Computed values

As measured, TiCoSb (half-Heusler C1b, F-43m) at ambient pressure has a hole mass of 0.59 m_e (single crystal, light holes, ARPES).
Task: estimate the DFT-PBEsol result for half-Heusler TiCoSb (at 6 GPa) (remark: doubtful).
Answer: hole mass (harmonic mean over directions) 0.760 m_e

Q: What does DFT-PBEsol give for ScY₂AlN₄ in P4̄2m, tetragonal?
A: The hole mass (harmonic mean over directions) is 1.268 m_e.

Q: What does DFT-PBEsol give for InGaAl₂O₆ in Cm, monoclinic?
A: The hole mass (harmonic mean over directions) is 3.175 m_e.

Q: What does rev-vdW-DF2 give for Sn₅O₆ in P2₁/c, monoclinic (+3.6% [001] uniaxial strain) (remark: doubtful)?
A: The hole mass (harmonic mean over directions) is 0.800 m_e.

Q: What does mBJ give for orthorhombic ZnSiN₂ in Pna2₁, orthorhombic (remark: doubtful)?
A: The hole mass (harmonic mean over directions) is 1.447 m_e.

Q: What does DFT-r2SCAN give for RbAu₃S₂ in C2/m, monoclinic (uniaxially strained by -2.25% along [010], zero transverse strain)?
A: The hole mass (harmonic mean over directions) is 0.382 m_e, the energy relative to the unstrained cell is 7.559 meV/atom and the uniaxial stress, positive in tension is -3.838 GPa.

Q: What does DFT (LDA) give for Al₄PAs₂Sb in Pm, monoclinic (+2.4% [001] uniaxial strain) (remark: doubtful)?
A: The hole mass (harmonic mean over directions) is 0.376 m_e.

Q: What does DFT-PBEsol give for Pb₄Se₃Te in R3̄m, rhombohedral (remark: doubtful)?
A: The hole mass (harmonic mean over directions) is 0.100 m_e.

Task: estimate the MS2 result for WMoS₄ in P6̄m2, hexagonal (+3% biaxial strain parallel to (0001)).
Answer: hole mass (harmonic mean over directions) 0.583 m_e

Task: estimate the DFT (LDA) result for Ba₂MgCl₄I₂ in I4/mmm, tetragonal.
Answer: hole mass (harmonic mean over directions) 1.229 m_e

Task: estimate the DFT-PBEsol result for Rb₂PbO₃ in Cmcm, orthorhombic (remark: doubtful).
Answer: hole mass (harmonic mean over directions) 2.263 m_e

Task: estimate the AM05 result for Li₄AsH in I4₁/a, tetragonal (uniaxially strained by -2.25% along [001], zero transverse strain).
Answer: hole mass (harmonic mean over directions) 1.023 m_e, energy relative to the unstrained cell 2.146 meV/atom and uniaxial stress, positive in tension -1.632 GPa

Q: What does DFT-PBE give for W2MoO9 in P-3m1 (+3% biaxial strain in the (0001) plane) (remark: doubtful: the gap is so narrow that the bands may be inverted)?
A: The hole mass (harmonic mean over directions) is 1.763 m_e.

Task: estimate the PBE+D3 result for Sb₂SSeTe in R3m, rhombohedral (-0.75% biaxial strain parallel to (0001)) (remark: doubtful).
Answer: hole mass (harmonic mean over directions) 0.300 m_e

Q: What does DFT (LDA) give for stishovite (SiO2) in P42/mnm (+2.25% shear strain between [001] and [110])?
A: The hole mass (harmonic mean over directions) is 1.225 m_e, the energy relative to the unstrained cell is 3.038 meV/atom and the shear stress is 5.574 GPa.

Q: What does DFT-PBEsol give for K4BiPCl12 in R-3m?
A: The hole mass (harmonic mean over directions) is 1.984 m_e.

Q: What does GFN1-xTB (tight binding) give for Mo₄Se₇Te in Pm, monoclinic (+1.5% biaxial strain parallel to (001)) (remark: doubtful: it relaxed to a cell whose proportions differ from the given one's by over 8%)?
A: The hole mass (harmonic mean over directions) is 1.201 m_e, the energy relative to the unstrained cell is 3.993 meV/atom and the mean in-plane stress, positive in tension is 2.059 GPa.

Task: estimate the DFT-PBE result for AlNbO₄ in P4̄m2, tetragonal (at 8 GPa) (remark: doubtful).
Answer: hole mass (harmonic mean over directions) 1.066 m_e

As measured, unstrained CrPO4 (Cmcm) has an ordered moment of 2.55 μB (for Cr, 5 K, powder neutron diffraction).
Q: What does DFT-PBEsol give for β-CrPO4 in Cmcm (-3% biaxial strain in the (001) plane) (remark: not the ground state)?
A: The hole mass (harmonic mean over directions) is 2.405 m_e, the largest spin moment on one atom is 2.794 μB, the energy relative to the unstrained cell is 18.11 meV/atom and the mean in-plane stress, positive in tension is -9.216 GPa.

Task: estimate the DFT-PBEsol result for LaLuO₃ in P3̄m1, trigonal (remark: doubtful).
Answer: hole mass (harmonic mean over directions) 3.266 m_e

Q: What does DFT-PBEsol give for Zn₅SSe₃Te in Imm2, orthorhombic (+3% biaxial strain parallel to (001))?
A: The hole mass (harmonic mean over directions) is 0.229 m_e, the energy relative to the unstrained cell is 9.227 meV/atom and the mean in-plane stress, positive in tension is 2.168 GPa.

Q: What does DFT-PBE give for Rb₅CuSe₃ in P6̄2m, hexagonal (+2% biaxial strain parallel to (112̄0)) (remark: doubtful)?
A: The hole mass (harmonic mean over directions) is 2.832 m_e.

Task: estimate the DFT (LDA) result for Mg₇S₆Se in Imm2, orthorhombic.
Answer: hole mass (harmonic mean over directions) 0.731 m_e

Q: What does mBJ give for GeHfO₄ in Cmmm, orthorhombic?
A: The hole mass (harmonic mean over directions) is 2.027 m_e.